{"compound": "Hf₃Fe₂Ni", "space_group": "P4/mmm", "method": "vdW-DF3-opt1", "average volume per atom [A^3/atom]": 15.0}
{"compound": "Ta₃Ni₂", "space_group": "I4/mmm", "method": "PBEsol", "second-order elastic constant C33 [GPa]": 293.2, "second-order elastic constant C44 [GPa]": 102.1, "Poisson's ratio (Voigt–Reuss–Hill average)": 0.370}
{"compound": "TaMo₄S₆Se₄", "space_group": "P3m1", "method": "r2SCAN+rVV10", "average volume per atom [A^3/atom]": 19.2}
{"compound": "TlLi₂BiCl₆", "space_group": "R3̄", "system": "pressurized to 2 GPa", "method": "r2SCAN", "hole effective mass mh* harmonically averaged over directions [m_e]": 0.666}
{"compound": "B₃AlP₃As", "space_group": "Pmm2", "method": "GFN1-xTB (tight binding)", "wavenumber of the lowest-lying optical phonon at the Brillouin zone centre (negative if imaginary) [cm-1]": 49.26}
{"compound": "NaCaAs", "space_group": "F-43m", "method": "PBEsol", "remark": "doubtful", "hole effective mass mh* harmonically averaged over directions [m_e]": 2.770}
{"compound": "Zr3Sc3Rh4In6", "space_group": "Amm2", "system": "at 4 GPa", "method": "WC", "D(E) averaged from about 0.4 eV below to about 0.4 eV above EF [states/eV per atom]": 0.585}
{"compound": "LiRhSe2", "space_group": "P-3m1", "method": "PBEsol", "remark": "without LO-TO splitting", "highest Γ-point phonon frequency [cm-1]": 309}
{"compound": "ScCu₂Zn", "space_group": "P4/mmm", "system": "P4/mmm ordering, 67% unlike pairs", "method": "PET-OMAD-S (machine-learned potential)", "energy relative to the Fm3̄m ordering [meV per atom]": 154.4}
{"compound": "hexagonal PtSn", "experiment": "formation enthalpy -117.2 kJ/mol (298 K, direct calorimetry)", "method": "MS0", "E_form [eV atom⁻¹]": -0.68}
{"compound": "Mg₂PbHg₄Se₇", "space_group": "R3m", "method": "r2SCAN", "remark": "doubtful: the gap is so narrow that the bands may be inverted", "electron effective mass m* [m_e]": 0.06}
{"compound": "In₂Al₄As₅Sb", "space_group": "P3m1", "method": "PBEsol+D3", "calculated energy band gap [eV]": 0.29}